DFT results

crystal	space group	system	theory	remark	average volume per atom [Å^3/atom]	measured
tetragonal AuMnSb	No. 129	-	PBEsol	not the ground state	20.3	AuMnSb (F-43m): volume 21.58 Å³/atom (diffraction)
ZrIn2Ga	I4/mmm	at 0.5 GPa	PET-MAD-S 1.6 (machine-learned potential)	-	20.3	-
hexagonal AuBeAs	No. 186	-	r2SCAN	-	17.2	-
hexagonal ordered Mg0.5Cd1.5Pd	No. 191	-	r2SCAN+SOC	-	20.1	-
tetragonal AgAuSb	No. 129	-	PBEsol	-	20.6	-
orthorhombic ordered TiSi0.5Ge0.5	No. 65	-	PBEsol	-	14.8	-
triclinic NbS2IBr	No. 2	-	r2SCAN+D3(BJ)	-	26.6	-
cubic HfV3C4	No. 221	-	r2SCAN	-	9.9	-
hexagonal Hf2GaN	No. 194	-	r2SCAN+D3(BJ)-ATM	-	15.3	-
trigonal InGa5P5Sb	No. 156	-	PBEsol	-	22.3	-
cubic AlB3N4	No. 215	-	GFN1-xTB (tight binding)	-	7.2	-
rhombohedral NaB2NbO6	No. 148	-	r2SCAN	-	10.9	-